{"formula": "hexagonal BaGe3O4", "sg": "P-62c, no. 190", "case": "+1.6% biaxial strain in the (10-10) plane", "xc": "r²SCAN", "lattice constant c [angstrom]": 5.795, "crystal density [g cm⁻³]": 5.053, "average distance from each atom to its closest neighbor [angstrom]": 2.023, "shortest center-to-vertex distance in the Ba coordination polyhedron [angstrom]": 2.751, "longest Ba bond length in the first coordination shell [angstrom]": 2.897, "out-of-plane strain ε⊥ for the (10-10) orientation [%]": -1.776}
{"formula": "tetragonal Ru4CuAl5", "sg": "P4/mmm, no. 123", "case": "-3% uniaxial strain along [100]", "xc": "r²SCAN", "lattice constant c [angstrom]": 14.66, "crystal density [g cm⁻³]": 7.652, "average distance from each atom to its closest neighbor [angstrom]": 2.548, "shortest center-to-vertex distance in the Cu coordination polyhedron [angstrom]": 2.596, "longest Cu bond length in the first coordination shell [angstrom]": 3.051, "average transverse strain [%]": 0.958}
{"formula": "tetragonal CuNiO2", "sg": "I4122, no. 98", "case": "+2% biaxial strain in the (100) plane", "xc": "r²SCAN", "lattice constant c [angstrom]": 10.27, "crystal density [g cm⁻³]": 6.245, "average distance from each atom to its closest neighbor [angstrom]": 1.895, "shortest center-to-vertex distance in the O coordination polyhedron [angstrom]": 1.880, "longest O bond length in the first coordination shell [angstrom]": 1.940, "out-of-plane strain ε⊥ for the (100) orientation [%]": -3.199}
{"formula": "Ti8SiC3", "sg": "R-3m", "case": "-1.2% biaxial strain in the (10-10) plane", "xc": "r²SCAN", "lattice constant c [angstrom]": 15.94, "crystal density [g cm⁻³]": 4.236, "average distance from each atom to its closest neighbor [angstrom]": 2.129, "shortest center-to-vertex distance in the C coordination polyhedron [angstrom]": 2.097, "longest C bond length in the first coordination shell [angstrom]": 2.165, "out-of-plane strain ε⊥ for the (10-10) orientation [%]": 0.773}
{"formula": "tetragonal LaFeSi", "sg": "P4/nmm, no. 129", "case": "+1.5% biaxial strain in the (100) plane", "xc": "r²SCAN", "lattice constant c [angstrom]": 7.345, "crystal density [g cm⁻³]": 6.004, "average distance from each atom to its closest neighbor [angstrom]": 2.530, "shortest center-to-vertex distance in the Si coordination polyhedron [angstrom]": 2.304, "longest Si bond length in the first coordination shell [angstrom]": 2.329, "out-of-plane strain ε⊥ for the (100) orientation [%]": -0.740, "expt.": "unstrained LaFeSi (PbFCl type, P4/nmm): a = 4.062, c = 7.179 Å"}
{"formula": "orthorhombic Hf2Co2Zn", "sg": "Immm, no. 71", "xc": "r²SCAN", "remark": "doubtful: two programs disagree under PBEsol", "lattice constant c [angstrom]": 7.315}
{"formula": "GeS2", "sg": "I-42d", "case": "+1% biaxial strain in the (100) plane", "xc": "HSE06", "lattice constant c [angstrom]": 9.103, "crystal density [g cm⁻³]": 3.022, "average distance from each atom to its closest neighbor [angstrom]": 2.228, "shortest center-to-vertex distance in the Ge coordination polyhedron [angstrom]": 2.227, "longest Ge bond length in the first coordination shell [angstrom]": 2.230, "out-of-plane strain ε⊥ for the (100) orientation [%]": -0.479, "expt.": "unstrained GeS2 (II, I-42d): a = 5.48, c = 9.14 Å; unstrained GeS2 (orthorhombic, Fdd2): density = 3.01 g/cm³ (298 K)"}
{"formula": "rhombohedral Pb7SSe4Te2", "sg": "R-3m, no. 166", "case": "+0.8% uniaxial strain along [11-20]", "xc": "r²SCAN", "lattice constant c [angstrom]": 75.48, "crystal density [g cm⁻³]": 7.960, "average distance from each atom to its closest neighbor [angstrom]": 3.096, "shortest center-to-vertex distance in the Pb coordination polyhedron [angstrom]": 3.020, "longest Pb bond length in the first coordination shell [angstrom]": 3.237, "average transverse strain [%]": -0.252}
{"formula": "rhombohedral Y2CoWO6", "sg": "R-3, no. 148", "case": "no spin", "xc": "r²SCAN", "remark": "doubtful", "lattice constant c [angstrom]": 12.15}
{"formula": "tetragonal CoCuAl", "sg": "I4mm, no. 107", "case": "+1.5% uniaxial strain along [100]", "xc": "r²SCAN", "lattice constant c [angstrom]": 8.531, "crystal density [g cm⁻³]": 7.131, "average distance from each atom to its closest neighbor [angstrom]": 2.436, "shortest center-to-vertex distance in the Cu coordination polyhedron [angstrom]": 2.487, "longest Cu bond length in the first coordination shell [angstrom]": 2.882}
{"formula": "beta-MoSi2", "sg": "P6222", "case": "-0.8% biaxial strain in the (10-10) plane", "xc": "HSE06", "lattice constant c [angstrom]": 6.496, "crystal density [g cm⁻³]": 6.473, "average distance from each atom to its closest neighbor [angstrom]": 2.526, "shortest center-to-vertex distance in the Mo coordination polyhedron [angstrom]": 2.539, "longest Mo bond length in the first coordination shell [angstrom]": 2.676, "out-of-plane strain ε⊥ for the (10-10) orientation [%]": 0.388, "expt.": "unstrained MoSi2 (C40, hexagonal, P6222): density = 6.29 g/cm³ (X-ray); unstrained MoSi2 (CrSi2 type (C40), high-temperature, P6222): c = 6.559 Å"}
{"formula": "rhombohedral TiPt2Al4", "sg": "R-3m, no. 166", "case": "-1.5% biaxial strain in the (11-20) plane", "xc": "r²SCAN", "lattice constant c [angstrom]": 20.57, "crystal density [g cm⁻³]": 8.350, "average distance from each atom to its closest neighbor [angstrom]": 2.530, "shortest center-to-vertex distance in the Ti coordination polyhedron [angstrom]": 2.698, "longest Ti bond length in the first coordination shell [angstrom]": 2.999, "out-of-plane strain ε⊥ for the (11-20) orientation [%]": 1.553}
{"formula": "SrCaIrRh3", "sg": "R3m", "case": "+1% biaxial strain in the (11-20) plane", "xc": "r²SCAN", "lattice constant c [angstrom]": 13.12, "crystal density [g cm⁻³]": 9.363, "average distance from each atom to its closest neighbor [angstrom]": 2.833, "shortest center-to-vertex distance in the Ca coordination polyhedron [angstrom]": 3.128, "longest Ca bond length in the first coordination shell [angstrom]": 3.333, "out-of-plane strain ε⊥ for the (11-20) orientation [%]": -0.917}
{"formula": "tetragonal TiFe2Al", "sg": "P4/mmm, no. 123", "case": "-0.75% biaxial strain in the (100) plane", "xc": "PBEsol", "lattice constant c [angstrom]": 5.676, "crystal density [g cm⁻³]": 6.529, "average distance from each atom to its closest neighbor [angstrom]": 2.487, "shortest center-to-vertex distance in the Fe coordination polyhedron [angstrom]": 2.486, "longest Fe bond length in the first coordination shell [angstrom]": 2.491, "out-of-plane strain ε⊥ for the (100) orientation [%]": 0.595}
{"formula": "tetragonal ScPb2TaO6", "sg": "P4/mbm, no. 127", "case": "-2% uniaxial strain along [100]", "xc": "HSE06", "lattice constant c [angstrom]": 8.274, "crystal density [g cm⁻³]": 9.227, "average distance from each atom to its closest neighbor [angstrom]": 2.093, "shortest center-to-vertex distance in the O coordination polyhedron [angstrom]": 1.981, "longest O bond length in the first coordination shell [angstrom]": 2.156, "average transverse strain [%]": 0.586}
{"formula": "Pt3Te2", "sg": "R32", "case": "-0.75% biaxial strain in the (11-20) plane", "xc": "r²SCAN", "lattice constant c [angstrom]": 8.017, "crystal density [g cm⁻³]": 13.21, "average distance from each atom to its closest neighbor [angstrom]": 2.649, "shortest center-to-vertex distance in the Te coordination polyhedron [angstrom]": 2.647, "longest Te bond length in the first coordination shell [angstrom]": 2.724, "out-of-plane strain ε⊥ for the (11-20) orientation [%]": 0.786}
{"formula": "hexagonal CrMoRu6", "sg": "P-6m2, no. 187", "case": "+3% uniaxial strain along [11-20]", "xc": "r²SCAN", "lattice constant c [angstrom]": 4.230, "crystal density [g cm⁻³]": 11.42, "average distance from each atom to its closest neighbor [angstrom]": 2.627, "shortest center-to-vertex distance in the Mo coordination polyhedron [angstrom]": 2.640, "longest Mo bond length in the first coordination shell [angstrom]": 2.789, "average transverse strain [%]": -0.790}
{"formula": "KAgMnCl6", "sg": "P312", "xc": "r²SCAN", "remark": "doubtful", "lattice constant c [angstrom]": 6.503}
{"formula": "tetragonal CeLaCd3Pb3", "sg": "P-4m2, no. 115", "case": "-2.4% biaxial strain in the (100) plane", "xc": "r²SCAN", "lattice constant c [angstrom]": 9.340, "crystal density [g cm⁻³]": 9.696, "average distance from each atom to its closest neighbor [angstrom]": 3.271, "shortest center-to-vertex distance in the Pb coordination polyhedron [angstrom]": 3.263, "longest Pb bond length in the first coordination shell [angstrom]": 3.433, "out-of-plane strain ε⊥ for the (100) orientation [%]": 2.427}
{"formula": "tetragonal SrCrO2", "sg": "P4/mmm, no. 123", "case": "+1% biaxial strain in the (100) plane", "xc": "HSE06", "lattice constant c [angstrom]": 3.467, "crystal density [g cm⁻³]": 5.126, "average distance from each atom to its closest neighbor [angstrom]": 2.158, "shortest center-to-vertex distance in the Cr coordination polyhedron [angstrom]": 1.988, "longest Cr bond length in the first coordination shell [angstrom]": 2.017, "out-of-plane strain ε⊥ for the (100) orientation [%]": -0.415}
{"formula": "tetragonal TiSiO4", "sg": "I41/a, no. 88", "case": "+4.5% uniaxial strain along [110]", "xc": "r²SCAN", "lattice constant c [angstrom]": 10.06, "crystal density [g cm⁻³]": 4.314, "average distance from each atom to its closest neighbor [angstrom]": 1.714, "shortest center-to-vertex distance in the Si coordination polyhedron [angstrom]": 1.655, "longest Si bond length in the first coordination shell [angstrom]": 1.675, "average transverse strain [%]": -1.601}
{"formula": "hexagonal TlGaSSe", "sg": "P63mc, no. 186", "xc": "r2SCAN+D3(BJ)", "remark": "doubtful", "lattice constant c [angstrom]": 16.26}
{"formula": "rhombohedral Y3ScO6", "sg": "R-3, no. 148", "case": "+0.75% biaxial strain in the (10-10) plane", "xc": "HSE06", "lattice constant c [angstrom]": 11.04, "crystal density [g cm⁻³]": 4.779, "average distance from each atom to its closest neighbor [angstrom]": 2.157, "shortest center-to-vertex distance in the O coordination polyhedron [angstrom]": 2.108, "longest O bond length in the first coordination shell [angstrom]": 2.350, "out-of-plane strain ε⊥ for the (10-10) orientation [%]": -0.580}
{"formula": "C14H16Cl2N2O6", "sg": "P-1", "case": "at 1.5 GPa", "xc": "r2SCAN+D3(BJ)", "remark": "doubtful", "lattice constant c [angstrom]": 11.48, "volume change [%]": -8.434, "expt.": "C14H16Cl2N2O6 (P-1): a = 4.966, b = 7.477, c = 11.845 Å (single crystal, 180 K, single-crystal X-ray diffraction, on the paper's own axes)"}
{"formula": "tetragonal Cu3AsS4", "sg": "I-42m, no. 121", "case": "+2.4% biaxial strain in the (100) plane", "xc": "r²SCAN", "lattice constant c [angstrom]": 10.72, "crystal density [g cm⁻³]": 4.433, "average distance from each atom to its closest neighbor [angstrom]": 2.279, "shortest center-to-vertex distance in the S coordination polyhedron [angstrom]": 2.270, "longest S bond length in the first coordination shell [angstrom]": 2.311, "out-of-plane strain ε⊥ for the (100) orientation [%]": -2.844, "expt.": "unstrained Cu3AsS4 (I-42m): c = 10.44 Å; unstrained Cu3AsS4 (luzonite, I-42m): density = 4.4 g/cm³"}
{"formula": "rhombohedral Mg2RhCuO6", "sg": "R3, no. 146", "case": "+3% uniaxial strain along [11-20]", "xc": "r²SCAN", "lattice constant c [angstrom]": 13.32, "crystal density [g cm⁻³]": 5.153, "average distance from each atom to its closest neighbor [angstrom]": 1.952, "shortest center-to-vertex distance in the Rh coordination polyhedron [angstrom]": 1.923, "longest Rh bond length in the first coordination shell [angstrom]": 2.021, "average transverse strain [%]": -0.955}
{"formula": "orthorhombic HgGeSe", "sg": "Pmn21, no. 31", "case": "+3.6% biaxial strain in the (001) plane", "xc": "PBEsol", "remark": "doubtful", "lattice constant c [angstrom]": 5.552, "shortest center-to-vertex distance in the Ge coordination polyhedron [angstrom]": 2.603, "out-of-plane strain ε⊥ for the (001) orientation [%]": -0.142}
{"formula": "orthorhombic CsGaTe2", "sg": "Ama2, no. 40", "xc": "HSE06", "remark": "doubtful: two programs disagree under PBEsol", "lattice constant c [angstrom]": 8.044}
{"formula": "rhombohedral TlInB2O6", "sg": "R-3, no. 148", "case": "-2% biaxial strain in the (11-20) plane", "xc": "r²SCAN", "lattice constant c [angstrom]": 15.49, "crystal density [g cm⁻³]": 6.723, "average distance from each atom to its closest neighbor [angstrom]": 1.534, "shortest center-to-vertex distance in the In coordination polyhedron [angstrom]": 2.127, "longest In bond length in the first coordination shell [angstrom]": 2.175, "out-of-plane strain ε⊥ for the (11-20) orientation [%]": 1.792}
{"formula": "NiAs-type MgTe", "sg": "P63/mmc", "case": "-1% uniaxial strain along [11-20]", "xc": "HSE06", "lattice constant c [angstrom]": 6.839, "crystal density [g cm⁻³]": 4.870, "average distance from each atom to its closest neighbor [angstrom]": 2.953, "shortest center-to-vertex distance in the Te coordination polyhedron [angstrom]": 2.953, "longest Te bond length in the first coordination shell [angstrom]": 2.970, "average transverse strain [%]": 0.238, "expt.": "unstrained MgTe (hexagonal, P63mc): density = 3.86 g/cm³"}
{"formula": "trigonal BeZn2Se2Te", "sg": "P3m1, no. 156", "case": "+0.75% biaxial strain in the (10-10) plane", "xc": "HSE06", "lattice constant c [angstrom]": 19.84, "crystal density [g cm⁻³]": 5.093, "average distance from each atom to its closest neighbor [angstrom]": 2.396, "shortest center-to-vertex distance in the Te coordination polyhedron [angstrom]": 2.455, "longest Te bond length in the first coordination shell [angstrom]": 2.652, "out-of-plane strain ε⊥ for the (10-10) orientation [%]": -0.533}
{"formula": "C8H8OS2", "sg": "P-1", "xc": "r2SCAN+D3(BJ)", "lattice constant c [angstrom]": 8.078, "crystal density [g cm⁻³]": 1.577, "average distance from each atom to its closest neighbor [angstrom]": 1.213, "shortest center-to-vertex distance in the C coordination polyhedron [angstrom]": 1.088, "longest C bond length in the first coordination shell [angstrom]": 1.504}